DFT results

Compound; Symmetry; System; measured; Method; Remark; Result
Hf1 O6 Sn2 Sr1; F-43m; -; -; r2SCAN+rVV10; doubtful; electron effective mass 0.36 m_e
Ta4CrMo; Amm2; -; -; r²SCAN; -; volume 16.5 Å³/atom
anatase titanium dioxide; I4_1/amd; -3% biaxial strain parallel to (001), zero out-of-plane strain; unstrained TiO2 (anatase, I41/amd): highest zone-centre phonon 639 cm⁻¹ (powder, Raman); GGA-PBEsol; without LO-TO splitting; highest zone-center phonon 722 cm-1
RbCuMnTe2; I-4m2; -2.4% uniaxial strain along [001]; -; SCAN+rVV10; -; magnetic moment 1.00 μB/atom
K1 La1 O6 Sn2; I-42m; -; -; MACE-MPA-0 (machine-learned potential); without LO-TO splitting; highest zone-center phonon 697 cm-1
C8H6N2O2Te4; P-1; +1.5% biaxial strain parallel to (010); -; rVV10; -; "density of states within about 0.4 eV of the Fermi level 0.110 states/eV per atom; energy relative to the unstrained cell 0.543 meV/atom; mean in-plane stress, positive in tension 0.401 GPa"
NaCl-type lanthanum nitride; -; at 3 gigapascals; LaN (Fm-3m) at ambient pressure: volume 18.62 Å³/atom (diffraction); HSE; -; volume 18.1 Å³/atom
MnPd5As; P4/mmm; -1% biaxial strain in the (001) plane; -; PBEsol+DMFT; not the ground state; "largest lasting moment of a d shell in the paramagnet 4.178 μB; largest instantaneous moment of a d shell 4.247 μB"